DFT results

Within r²SCAN+rVV10, rock salt manganese(II) oxide (Fm-3m) is found to have a lattice parameter along the a axis of 4.399 Å. As measured, it has a = 4.445 Å (manganosite).
Within PBE+D3, hexagonal iron germanide is found to have a lattice parameter along the a axis of 4.919 Å and a cell length c of 4.003 Å. When it is measured, a = 5.002, c = 4.055 Å (hexagonal B35 (CoSn type)).
paraelectric antimony sulfoiodide was studied in DFT (PBE), where its lattice parameter along the a axis equals 9.061 Å, its unit-cell edge length b equals 4.118 Å and its cell length c equals 10.931 Å. As measured, SbSI (Pnma) has a = 8.533, b = 4.104, c = 10.142 Å (powder, 300 K, synchrotron XRD, on the paper's own axes).
brannerite-type magnesium metavanadate was studied in LAK, where its lattice parameter along the a axis equals 9.440 Å, its unit-cell edge length b equals 3.423 Å, its cell length c equals 6.895 Å and its unit cell parameter beta equals 110.66 deg. Measurements on it find a = 9.28, b = 3.501, c = 6.731 Å (powder, X-ray diffraction, on the paper's own axes).
perovskite potassium nickel trifluoride was studied in optB88-vdW, where its lattice parameter along the a axis equals 4.020 Å. Experiment gives KNiF3 (Pm-3m) a = 4.015 Å (cubic perovskite).
Within HSEsol, monoclinic KBaB5O9 (P21/c) is found to have a lattice parameter along the a axis of 6.642 Å, a unit-cell edge length b of 14.431 Å, a cell length c of 8.460 Å and a unit cell parameter beta of 104.62 deg.
Within r²SCAN+D3, L12 TaRh3 is found to have a lattice parameter along the a axis of 3.848 Å. In experiments on TaRh3 (Pm-3m), a = 3.86 Å (L1_2).
fluorite-type mercuric fluoride was studied in r²SCAN+rVV10, where its lattice parameter along the a axis equals 5.521 Å. Experimentally, it has a = 5.54 Å (fluorite type).
Within MS2, scacchite (manganese(II) chloride) is found to have a lattice parameter along the a axis of 3.672 Å and a cell length c of 18.645 Å. In the lab, MnCl2 (R-3m) shows a = 3.686 Å (CdCl2 type).
Within hybrid DFT (HSE06), Li2TiGeO5 (P4/nmm) is found to have a lattice parameter along the a axis of 6.591 Å and a cell length c of 4.456 Å. Measurements on Li2TiGeO5 (P4/nmm) find a = 6.611, c = 4.437 Å (X-ray powder diffraction).
hexagonal lanthanum bromide was studied in PBE+D3, where its lattice parameter along the a axis equals 7.931 Å and its cell length c equals 4.496 Å. When it is measured, a = 7.97, c = 4.51 Å (Y(OH)3 type).
Within optB88-vdW, trigonal magnesium bismuthide is found to have a lattice parameter along the a axis of 4.685 Å and a cell length c of 7.452 Å. Experiment gives Mg3Bi2 (P-3m1) a = 4.67, c = 7.4 Å (anti-La2O3 type (D5_2)).
tetragonal Sr2ZnSn2OS6 (P-421m) was studied in DFT-LDA, where its lattice parameter along the a axis equals 9.514 Å and its cell length c equals 6.183 Å. Experimentally, it has a = 9.664, c = 6.33 Å (tetragonal).
BeSO4 (I-4) was studied in AM05, where its lattice parameter along the a axis equals 4.601 Å and its cell length c equals 6.949 Å. In the lab, it shows a = 4.493, c = 6.894 Å (tetragonal).
Within r²SCAN+D4, Gd2CuO4 (I4/mmm) is found to have a lattice parameter along the a axis of 3.872 Å and a cell length c of 11.818 Å. In the lab, it shows a = 3.892, c = 11.878 Å (diffraction).
Within rVV10, orthorhombic LaGaO3 (Pnma) is found to have a lattice parameter along the a axis of 5.606 Å, a unit-cell edge length b of 7.921 Å and a cell length c of 5.600 Å. Experimentally, it has a = 3.89 Å (pseudocubic, pseudocubic cell, on the paper's own axes).
α-CdSO4 (Pmn21) was studied in LAK, where its lattice parameter along the a axis equals 6.648 Å, its unit-cell edge length b equals 4.719 Å and its cell length c equals 4.746 Å. When it is measured, a = 6.558, b = 4.698, c = 4.719 Å (diffraction, on the paper's own axes).
Within PBE0, skutterudite LaRu4P12 is found to have a lattice parameter along the a axis of 8.031 Å. In the lab, it shows a = 8.06 Å (powder).
alpha-vanadium pentoxide (Pmmn) was studied in PBE+U, where its lattice parameter along the a axis equals 3.589 Å, its unit-cell edge length b equals 11.455 Å and its cell length c equals 4.924 Å. Experiment gives it a = 3.571, b = 11.544, c = 4.383 Å (diffraction, on the paper's own axes).
monoclinic KEuPSe4 (P21/m) was studied in PBE0, where its lattice parameter along the a axis equals 6.966 Å, its unit-cell edge length b equals 7.069 Å, its cell length c equals 9.215 Å and its unit cell parameter beta equals 107.13 deg. Experiment gives it a = 6.847, b = 6.952, c = 9.044 Å (crystal structure refinement, on the paper's own axes).
Within MS2, apatite calcium fluoride phosphate is found to have a lattice parameter along the a axis of 9.365 Å and a cell length c of 6.875 Å. In experiments on Ca5(PO4)3F (P63/m), a = 9.39, c = 6.88 Å (fluorapatite, single crystal, natural Durango crystal, minor Cl and rare earths).
alpha-zirconium monosilicide (Pnma) was studied in DFT (PBEsol), where its lattice parameter along the a axis equals 6.944 Å, its unit-cell edge length b equals 3.772 Å and its cell length c equals 5.279 Å. In the lab, it shows a = 6.968, b = 3.778, c = 5.291 Å (diffraction, on the paper's own axes).
Within optB86b-vdW, B2 TiCo (Pm-3m) is found to have a lattice parameter along the a axis of 2.957 Å. As measured, TiCo (Pm-3m) has a = 2.994 Å (cubic).
α-Bi2O2(SeO3) (Aem2) was studied in r²SCAN+D3, where its lattice parameter along the a axis equals 11.358 Å, its unit-cell edge length b equals 16.270 Å and its cell length c equals 5.480 Å. In experiments on it, a = 11.425, b = 16.244, c = 5.487 Å (293 K, diffraction, on the paper's own axes).